DFT results

Task: estimate the r2SCAN+rVV10 result for C₁₂H₈CoN₁₀ [C2/m].
Answer: μ_0M 0.033 T

Q: What does r2SCAN give for Na₂GdCl₅ [Pnma]?
A: The μ_0M is 0.43 T.

Q: What does r2SCAN give for BaZnF₅ [Immm]?
A: The μ_0M is 0.093 T and the spin polarisation at the Fermi level is -100 %.

Q: What does r2SCAN+U give for CrWO₄ [Cmmm]?
A: The μ_0M is 0.73 T.

Q: What does r2SCAN+rVV10 give for Ag₃ReCl₈ [C222]?
A: The μ_0M is 0.092 T and the spin polarisation at the Fermi level is 66 %.

Task: estimate the r2SCAN result for Ag₂Mg₂F₇ [Fd3̄m].
Answer: μ_0M 0.086 T and spin polarisation at the Fermi level -100 %

Q: What does r2SCAN give for VPt₈ [I4/mmm]?
A: The μ_0M is 0.013 T and the spin polarisation at the Fermi level is 13 %.

Task: estimate the r2SCAN result for Sr₄IrO₆ [R3̄c].
Answer: μ_0M 0.072 T

Task: estimate the r2SCAN result for spinel ZnCr2S4 [Fd-3m].
Answer: μ_0M 0.56 T
In the lab, it shows a saturation moment per atom of 0.8571 μB (single crystal, in a saturating field, 1.5 K, pulsed-field magnetisation).

Q: What does r2SCAN give for D03 triiron silicide?
A: The μ_0M is 1.72 T and the spin polarisation at the Fermi level is -40 %.
Measurements on Fe3Si (Fm-3m) find a saturation magnetisation of 1.24 T.

Task: estimate the r2SCAN result for GdNi2O4 [Fd-3m].
Answer: μ_0M 1.43 T and spin polarisation at the Fermi level 100 %

Q: What does r2SCAN+U give for ordered Mg₀.₅Zn₀.₅Fe₂O₄ [R3m]?
A: The μ_0M is 0.78 T.
Experimentally, Mg0.5Zn0.5Fe2O4 (alloy, Fd-3m) has a saturation magnetisation of 0.35 T (ceramic).

Q: What does r2SCAN+U give for V4O7 [P-1]?
A: The μ_0M is 0.63 T.

Q: What does r2SCAN+U give for V₂O₃F [Imma]?
A: The μ_0M is 0.55 T.

Q: What does r2SCAN give for antiperovskite tetramanganese nitride?
A: The μ_0M is 1.08 T and the spin polarisation at the Fermi level is -19 %.
In the lab, it shows a saturation magnetisation of 0.23 T (cubic, 298 K).

Q: What does r2SCAN give for 9R-BaRuO3 [R-3m]?
A: The μ_0M is 0.11 T and the spin polarisation at the Fermi level is -93 %.
In experiments on BaRuO3 (3C cubic perovskite, Pm-3m), the saturation moment per atom is 0.16 μB.